First-principles data

| compound | symmetry | case | experiment | functional | remark | result |
|---|---|---|---|---|---|---|
| Mo4IrRhAl6 | P-3m1 | - | - | DFT (r2SCAN) | - | mean density of states in a window of roughly ±0.4 eV centred on EF 0.475 states/eV per atom |
| titanium monoboride | I4_1/amd | - | TiB (Pnma): volume = 10.67 Å³/atom (diffraction) | r2SCAN+rVV10 | - | atomic volume 10.5 Å³/atom |
| orthorhombic BaSi2 | Pnma | - | - | DFT (r2SCAN) | - | hole conductivity effective mass (directional harmonic mean) 0.529 m_e |
| NaLiGeTeO6 | R3 | -2% isotropic strain within the (0001) plane | - | DFT-PBEsol | doubtful | hole conductivity effective mass (directional harmonic mean) 5.048 m_e |
| B19 TiPd | - | -1.2% axial strain in the [100] direction | TiPd (Pmma): a = 4.55 Å (powder, X-ray diffraction, on the paper's own axes) | DFT (r2SCAN) | - | lattice parameter a 4.505 Å; lattice constant b 2.789 Å; unit-cell edge length c 4.900 Å; calculated density 8.323 g/cm^3; mean nearest-neighbor separation 2.703 Å; distance from titanium to the closest atom in its first coordination shell 2.703 Å |
| spinel ZnGa2O4 | Fd-3m | +1.6% uniaxial strain along [001] | - | GLLB-SC | - | electron effective mass m* 0.29 m_e |
| InGa3N3Sb | P3m1 | - | - | PET-MAD-S 1.6 (machine-learned potential) | without LO-TO splitting | maximum zone-center phonon frequency (no LO-TO splitting) 676 cm^-1 |
| Hf3B4 | Immm | external pressure of 5 GPa | - | DFT (r2SCAN) | - | mean density of states in a window of roughly ±0.2 eV centred on EF 0.310 states/eV per atom |